Calculated properties

AgTi4 (I4/mmm), +4.5% shear strain between [100] and [001] | DFT-LDA | calculated band gap E_g 0.00 eV
BrCl₄ITl₂Zr (Cm) | rSCAN | effective mass of electrons 1.87 m₀
AuCd₂Ga (R3m) | DFT (PBEsol) | elastic tensor component C44 4.19 GPa | intraband plasma frequency ω_p (isotropic average) 7.396 eV | bare in-plane plasma frequency ω_p,ab 7.461 eV | Drude plasma energy ħω_p along the c axis 7.264 eV | mean ρ_0 × λ over crystal directions 10.59 10⁻¹⁶ Ω m² | resistivity–mean free path product in the basal plane 10.47 10⁻¹⁶ Ω m²
CuAu-type CuInSe₂ | r2SCAN meta-GGA | volume 24.6 A^3/atom; vs experiment: CuInSe2 (I-42d): volume = 24.26 Å³/atom (diffraction)
In₆NPSb₄ (Pmm2) | PET-OMat-S (machine-learned potential) | bulk modulus B_0 44 GPa
Co₃LuScTi (C2/m) | DFT (PBEsol) | net spin moment 0.17 μB per atom
Ag2ZnCl4 (I-42m) | PET-OMat-S (machine-learned potential) | elastic tensor component C44 7.15 GPa | Poisson's ratio from the Hill-averaged bulk and shear moduli 0.369 | polycrystalline longitudinal sound velocity 2.375 km s⁻¹ | polycrystalline transverse sound velocity 1.082 km s⁻¹ | Debye temperature Θ_D from the average sound velocity 118.1 K
CaMgAu2Si (I-4m2) | MACE-MPA-0 (machine-learned potential) | volume 20.9 A^3/atom
AgNiP (P-6m2) | SevenNet-0 (machine-learned potential) (remark: doubtful: it relaxed to a cell whose proportions differ from the given one's by over 8%) | elastic tensor component C11 198.7 GPa | elastic tensor component C12 236.1 GPa | elastic tensor component C13 76.09 GPa | elastic tensor component C33 84.99 GPa | elastic tensor component C44 -1.36 GPa
CdMg3ZnSTe4 (Cm) | DFT-LDA (remark: doubtful: it includes the strain energy of another functional's geometry) | E_mix (ref. CdZn₄STe₄ and CdMg₄STe₄, both Imm2) 2.670 meV/atom
HfSbZn₂ (I4̄m2) | MACE-MPA-0 (machine-learned potential) | volume 18.2 A^3/atom
Ca₃Se₄Sn (P4/mmm), at 2 GPa | vdW-DF3-opt1 | volume 25.0 A^3/atom
ordered Mg₀.₄Cd₀.₆S (Imm2) | HISS | calculated E_g^dir 3.232 eV
MgCdSe2 (Cm) | DFT-LDA | formation enthalpy -0.89 eV/atom
RuSi₂Ti₂ (Immm), -0.8% biaxial strain in the (001) plane | TM | volume 14.4 A^3/atom
B₃CTi₂Zr₄ (C2), on the lattice of Hf2Zr4B3C | DFT-LDA | density of states N(E) averaged over approximately E_F ± 0.2 eV 0.709 states/eV per atom
B₂GaInN₃Sb (Cm) | DFT (PBEsol) | density of states N(E) averaged over approximately E_F ± 0.2 eV 0.162 states/eV per atom
Hf2Co (I4/mcm) | r²SCAN+SOC | volume 17.7 A^3/atom
ordered Ga₀.₆Al₀.₄P₀.₄Sb₀.₆ (R3m), +2.25% shear strain between [11-20] and [1-100] | r2SCAN meta-GGA | softest optical mode frequency at q = 0 (negative if unstable) 37.68 cm-1
Al₇As₃P₂Sb₂ (R3m) | DFT-LDA | calculated E_g^dir 0.608 eV
ZrNH (F-43m) | DFT (PBEsol) | softest optical mode frequency at q = 0 (negative if unstable) 353.8 cm-1
ordered Mg₀.₄Zn₀.₆S₀.₈Te₀.₂ (R3m) | DFT (PBEsol) (remark: without LO-TO splitting) | ω_max(Γ) 392 cm-1
Cu2Si (Cmcm) | r2SCAN meta-GGA | ρ(300 K) 10.7 μΩ cm
famatinite Cu₃S₄Sb, -2% uniaxial strain along [100] | r2SCAN meta-GGA | softest optical mode frequency at q = 0 (negative if unstable) 72.55 cm-1
ScInGa2N4 (R-3m), -1.2% biaxial strain in the (0001) plane | HSE06 hybrid DFT | calculated E_g^dir 3.136 eV
KLi2Bi (Pmmn) | HSE06 hybrid DFT | volumetric mass density 3.742 g/cm3 | ⟨d_NN⟩ 3.024 angstrom | unit-cell parameter a 4.857 angstrom | b-axis length 7.188 angstrom | cell length c 6.659 angstrom | mean distance between the potassium site and the 12 closest atoms 3.742 angstrom
AuC₂Nb₄Zn (P6̄m2), on the lattice of Nb4AuAlC2 | HSE06 hybrid DFT | density of states N(E) averaged over approximately E_F ± 0.2 eV 0.443 states/eV per atom
C₃HfTi₅ (P31m) | r2SCAN meta-GGA | formation enthalpy -0.74 eV/atom
Al₂Ir₃Mn₃Ta₃Tl (Imm2), -2.25% biaxial strain in the (001) plane | HISS | calculated band gap E_g 1.29 eV
GeInN₂Ta₄ (P6̄m2) | optB86b-vdW | density of states N(E) averaged over approximately E_F ± 0.2 eV 0.426 states/eV per atom
AlCSc₂Ti (P4/mmm) | DFT (PBEsol) | volume 16.5 A^3/atom
In2GaN3 (P-3m1), at 15 GPa | r2SCAN meta-GGA | volumetric change -6.259 %